At the HSE06 hybrid DFT level, ZnFeRhO$_{4}$ (Imma) shows a calculated smallest direct band-gap energy E$_{g}$,dir of 2.32 eV.

According to HSE06 hybrid DFT, K$_{3}$PuV$_{2}$O$_{8}$ (P-3m1) has a calculated smallest direct band-gap energy E$_{g}$,dir of 2.29 eV.

According to r2SCAN meta-GGA, Na$_{2}$CuInF$_{7}$ (Pnma) has a calculated smallest direct band-gap energy E$_{g}$,dir of 1.41 eV.

According to HSE06 hybrid DFT, C8H12Cl4FeN6 (P-1) has a calculated smallest direct band-gap energy E$_{g}$,dir of 1.80 eV.

At the HSE06 hybrid DFT level, K$_{2}$Hf(OH)$_{6}$ (R-3) shows a calculated smallest direct band-gap energy E$_{g}$,dir of 7.06 eV, a calculated E$_{g}$ (with SOC) of 6.92 eV and a calculated lowest direct bandgap including spin-orbit interaction of 7.05 eV.

According to HSE06 hybrid DFT, SrAuScTe$_{3}$ (Cmcm) has a calculated smallest direct band-gap energy E$_{g}$,dir of 1.08 eV, a calculated E$_{g}$ (with SOC) of 0.72 eV and a calculated lowest direct bandgap including spin-orbit interaction of 0.88 eV.

At the HSE06 hybrid DFT level, Ba3Al2(HPO3)6 (R-3) shows a calculated smallest direct band-gap energy E$_{g}$,dir of 7.26 eV and a calculated E$_{g}$ (with SOC) of 7.11 eV.

According to HSE06 hybrid DFT, CuPdO$_{2}$ (Pmmm) has a calculated smallest direct band-gap energy E$_{g}$,dir of 1.20 eV.

At the HSE06 hybrid DFT level, MnAl$_{2}$Se$_{2}$S$_{2}$ (C2) shows a calculated smallest direct band-gap energy E$_{g}$,dir of 3.68 eV.

At the r²SCAN+rVV10 level, C$_{19}$H$_{16}$O$_{3}$ (P-1) shows a calculated smallest direct band-gap energy E$_{g}$,dir of 1.71 eV.

At the HSE06 hybrid DFT level, ordered LaOI$_{0.5}$Cl$_{0.5}$ (P4mm) shows a calculated smallest direct band-gap energy E$_{g}$,dir of 4.86 eV, a calculated E$_{g}$ (with SOC) of 4.53 eV and a calculated lowest direct bandgap including spin-orbit interaction of 4.53 eV.

At the r2SCAN meta-GGA level, TlPd2S3 (R-3m) shows a calculated smallest direct band-gap energy E$_{g}$,dir of 1.11 eV and a calculated E$_{g}$ (with SOC) of 0.87 eV.

At the HSE06 hybrid DFT level, Rb$_{3}$Sr$_{3}$IO$_{8}$ (R-3m) shows a calculated smallest direct band-gap energy E$_{g}$,dir of 1.79 eV, a calculated E$_{g}$ (with SOC) of 1.79 eV and a calculated lowest direct bandgap including spin-orbit interaction of 1.79 eV.

At the HSE06 hybrid DFT level, CsInSiO$_{4}$ (Imm2) shows a calculated smallest direct band-gap energy E$_{g}$,dir of 4.51 eV and a calculated E$_{g}$ (with SOC) of 4.46 eV.

At the HSE06 hybrid DFT level, RbTlHgCl6 (P312) shows a calculated smallest direct band-gap energy E$_{g}$,dir of 3.33 eV, a calculated E$_{g}$ (with SOC) of 3.25 eV and a calculated lowest direct bandgap including spin-orbit interaction of 3.31 eV.

According to HSE06 hybrid DFT, C$_{18}$H$_{18}$N$_{4}$O$_{6}$ (P1) has a calculated smallest direct band-gap energy E$_{g}$,dir of 2.50 eV and a calculated E$_{g}$ (with SOC) of 2.50 eV.

According to r²SCAN+rVV10, CsTl$_{2}$AcI$_{6}$ (R3) has a calculated smallest direct band-gap energy E$_{g}$,dir of 3.66 eV and a calculated E$_{g}$ (with SOC) of 2.97 eV.

At the HSE06 hybrid DFT level, SiO2 (I-43m) shows a calculated smallest direct band-gap energy E$_{g}$,dir of 7.66 eV and a calculated E$_{g}$ (with SOC) of 7.49 eV. As measured, SiO2 (P42/mnm) has an optical gap of 8.75 eV (single crystal, 290 K, optical absorption threshold). As measured, SiO2 (amorphous, fused silica) has a band gap of 9.0 eV (298 K).

At the r²SCAN+rVV10 level, C21H21ClO3Sn (R3) shows a calculated smallest direct band-gap energy E$_{g}$,dir of 3.59 eV and a calculated E$_{g}$ (with SOC) of 3.55 eV.

At the r²SCAN+rVV10 level, C$_{12}$H$_{12}$CuN$_{4}$O$_{4}$ (C2/c) shows a calculated smallest direct band-gap energy E$_{g}$,dir of 1.50 eV.

According to GW (G0W0 from r²SCAN), Ba2DySbO6 (Fm-3m) (remark: 4f levels left out) has a calculated smallest direct band-gap energy E$_{g}$,dir of 6.29 eV, a Z factor at the valence band edge of 0.77, a quasi-particle pole strength at the conduction band bottom of 0.83, a calculated E$_{g}$ (with SOC) of 6.28 eV and a calculated lowest direct bandgap including spin-orbit interaction of 6.28 eV. When it is measured, the band gap is 4.52 eV (UV-Vis reflectance).

At the HSE06 hybrid DFT level, Ba2AgUO6 (C2/m) shows a calculated smallest direct band-gap energy E$_{g}$,dir of 1.89 eV and a calculated E$_{g}$ (with SOC) of 1.71 eV.

At the r²SCAN+rVV10 level, TlIn$_{2}$Br$_{4}$ (C2/m) shows a calculated smallest direct band-gap energy E$_{g}$,dir of 1.99 eV and a calculated E$_{g}$ (with SOC) of 1.67 eV.

At the HSE06 hybrid DFT level, Bi$_{3}$AsTe$_{6}$ (R3m) shows a calculated smallest direct band-gap energy E$_{g}$,dir of 0.65 eV, a calculated E$_{g}$ (with SOC) of 0.07 eV and a calculated lowest direct bandgap including spin-orbit interaction of 0.14 eV.